Simulation summary

- ordered TiW₀.₅Mo₀.₅Al₆ (#139), neutral Mo-on-Ti antisite defect, calculated in a cell of 32 atoms: DFT-PBEsol average nearest-neighbor outward relaxation at the defect site 0.003 Å, maximum host-atom displacement 0.043 Å
- zinc-blende InSb, neutral Sb-on-In antisite defect, antimony-rich, 32 atoms/cell: DFT-PBE defect formation energy 0.99 eV
- TeSe₅ (#1), neutral interstitial H, calculated in a cell of 36 atoms: PBE+D3(BJ) maximum host-atom displacement 0.476 Å
- wurtzite CdSe (10-10) surface, 3.7 Å thick layer: HSE06@PBE calculated band gap 2.54 eV; vs experimental value: bulk CdSe (α, P63mc): band gap 1.74 eV (298 K)
- ReRu3 (P63/mmc), (0001) surface, 4.3 Å film: SevenNet-0 (machine-learned potential) surface energy per unit area 2.22 J/m2
- ordered Cd₀.₅Zn₀.₅S₀.₇₅Te₀.₂₅ (#6): DFT-PBEsol average distance from Zn to its 4 nearest neighbors 2.444 Å
- Fe₉Co₇ (#221), Ru-on-Fe substitution (next to 8 Fe), Ru doping level: 11.1%: DFT-PBEsol (remark: doubtful) mean density of states in a window of roughly ±0.4 eV centred on EF 0.837 states/eV per atom
- GeSc₂Se₂Te₂ (#44): hybrid DFT (HSE06) calculated band gap 1.07 eV
- Fe2PBr (P4mm), sheet, 1 layer: DFT (LDA) mean density of states in a window of roughly ±0.2 eV centred on EF 0.709 states/eV per atom, spin polarization near the Fermi level -2.02 %, maximum site-projected spin moment 2.323 Bohr magnetons
- ZrRuN₂ (11-20) surface (#166), 6.6 Å thick layer: DFT-PBE surface energy per unit area 2.56 J/m2
- Ga₄N₃P (#156), Ge-on-P substitution, 1 out of 4: DFT-PBEsol (remark: doubtful: it includes the strain energy of another functional's geometry) energy of substitution 1.02 eV
- RuAl₂ (#139), neutral Ru-on-Al antisite defect, -0.5% biaxial (001) strain, 27-atom supercell, Ru-rich conditions: MACE-MPA-0 (machine-learned potential) defect formation energy 0.39 eV
- ordered Sn₀.₅Ge₀.₅O₂ (100) surface (#65), 6.5 Å thick layer: HSE06@PBE calculated band gap 2.70 eV
- Bi₅SbTe₉ (#8), ultrathin sheet, 1L: r2SCAN+D3(BJ) conduction band minimum below the vacuum level 4.28 eV
- BP (#187), ultrathin sheet, 4 monolayers: DFT (LDA) calculated band gap 0.58 eV; vs experimental value: bulk BP (phase not stated): band gap 2.1 eV (approximate value)
- FePt₂Ni (110) surface (#123), 7.7 Å thick layer: EAM (force field) surface energy per unit area 2.58 J/m2
- awaruite (FeNi₃): DFT-PBEsol lattice constant a 3.488 Å, D_calc 9.078 g/cm³, mean NN distance 2.466 Å, average distance from Fe to its 12 nearest neighbors 2.466 Å; vs experimental value: a = 3.54 Å (L1_2)
- Li₄RhH₄ (001) surface (#87), 6.1 Å thick layer: DFT (r2SCAN) mean density of states in a window of roughly ±0.2 eV centred on EF 0.127 states/eV per atom
- rutile VO₂ (100) surface (#136), 9.2 Å thick layer: DFT (r2SCAN) (remark: doubtful: it includes the strain energy of another functional's geometry) surface energy per unit area 0.68 J/m2
- rock-salt LiH (001) surface, 10.1 Å thick layer: DFT (r2SCAN) conduction band minimum below the vacuum level 1.44 eV
- ordered Si₁.₅Ge₀.₅C (110) surface (#20), 9.1 Å thick layer: DFT-PBE ionization potential 4.50 eV
- NaAgCl₂ (#156), Mn-on-Ag substitution (site 2 of 3), 1 out of 9: DFT-PBEsol lattice constant a 3.973 Å, unit-cell parameter c 19.11 Å, average distance from the dopant site to its 6 nearest neighbors 2.494 Å, volume change per atom 3.451 %
- La2CuO4 (Fmmm): PBE+U volume per atom 14.5 Å³/atom; vs experimental value: volume 13.65 Å³/atom (diffraction)
- NbS₂, ultrathin sheet: DFT (r2SCAN) vacuum work function 6.22 eV
- In₂AlAs₂Sb (100) surface (#44), 4.3 Å thick layer: DFT (LDA) conduction band minimum below the vacuum level 4.01 eV
- ordered GeAs₀.₅P₀.₅ (#8), ultrathin sheet, 1L: r2SCAN+D3(BJ) ionization potential 5.65 eV
- Li₂Sn₅ (100) surface (#127), 5.1 Å thick layer: DFT (r2SCAN) mean density of states in a window of roughly ±0.2 eV centred on EF 0.393 states/eV per atom
- Zr₂NbMoN₄ (#25), neutral vacant Nb site, calculated in a cell of 32 atoms: DFT (LDA) mean density of states in a window of roughly ±0.4 eV centred on EF 0.345 states/eV per atom
- ordered MoAs₀.₅P₀.₅ (100) surface (#31), 9.8 Å thick layer: WC (remark: doubtful: it includes the strain energy of another functional's geometry) surface energy per unit area 2.05 J/m2
- HfTiVN₃ (010) surface (#44), 4.4 Å thick layer: DFT-PBE mean density of states in a window of roughly ±0.2 eV centred on EF 0.469 states/eV per atom, spin polarization near the Fermi level -11.21 %
- InBi (F-43m), Hg substituting for In, 1 in 16: DFT (r2SCAN) lattice constant a 6.752 Å, average distance from the dopant site to its 4 nearest neighbors 2.891 Å, volume change per atom -0.253 %
- AlInSb2 (P-4m2): PET-OMAD-S (machine-learned potential) volume per atom 31.7 Å³/atom